Computed values

| formula | symmetry | case | theory | result | measured |
|---|---|---|---|---|---|
| metacinnabar (HgS) | - | - | r2SCAN0 | calculated E_gap 1.2 eV | HgS (F-43m): optical gap 0.54 eV (film, absorption edge from transmission and reflection) |
| (010) ScCoSi surface | Pnma, no. 62 | thickness t = 4.0 Å | DFT-PBE | specific surface energy 1.9 J/m2 | - |